Calculated properties

zinc indate (ZnIn2O4) (P4122), (110) slab by r2SCAN -> surface energy 1.01 J/m²
Sr5Ag2 (C2/c) by r2SCAN -> mean atomic volume 41.4 Å³/atom
monazite-type LaAsO4 (P21/c) by r2SCAN+rVV10 -> electron effective mass m* 0.56 m_e
In2Te2S (R3m) by r2SCAN+rVV10 -> heat of formation -0.49 eV atom⁻¹
Fe7Ti3O15 (Cc) by HSE06 -> calculated bandgap energy 1.19 eV
AgGa (Pnma), (010) slab by RPBE -> electron work function 3.98 eV
FeNi9Ga2 (P4/mmm) by r2SCAN -> heat of formation -0.23 eV atom⁻¹
CaMgGa3 (I-4m2) by r2SCAN -> mass density 4.40 g/cm3, formation energy ΔE_cp relative to the most competing phases -10 meV per atom, atomisation energy per atom 2.90 eV atom⁻¹, total density of states (TDOS) at E_F 0.21 per eV per atom
Cu4ZrTe4 (I-42m), (001) slab by r2SCAN+rVV10 -> surface energy 0.62 J/m²
MgSc2O4 (Fd-3m), (311) slab by r2SCAN -> surface energy 1.63 J/m²
titanium dioxide-II (Pbcn) by G0W0 with the Bethe-Salpeter equation (from r2SCAN) (remark: estimated for the indirect exciton, with the direct one at 3.84 eV) -> calculated optical energy gap from BSE on top of G0W0 3.76 eV [experimental value: TiO2 (Pbcn): optical gap = 3.18 eV (nanostructure, roughly, taken as an indirect gap, at an unstated temperature, by EELS and diffuse reflectance, on a nanocrystalline powder)]
HoPdGa2 (Cmcm) by r2SCAN -> heat of formation -0.86 eV atom⁻¹
ThPb (I41/amd), (001) surface by r2SCAN -> r²SCAN adsorption energy E_ads of molecularly adsorbed NH3 -0.96 eV
Hf3Nb2Ga3 (P63/mcm), (10-10) surface by r2SCAN -> surface energy 2.11 J/m²
BaPt2Al (Pmmn), (001) surface by PET-MAD, on structures that it relaxed and DFT didn't (remark: on (001), O next to Ba, H to Ba and Pt) -> activation energy for H2O* dissociation (ML potential energies and geometries) 0.13 eV, transition-state energy for H2O dissociation (MLIP energies and geometries) -0.87 eV
In2SeS5 (P1) by r2SCAN+rVV10 -> position of the hole polaron level relative to the valence band edge 1.59 eV, self-trapping energy of the hole polaron 0.57 eV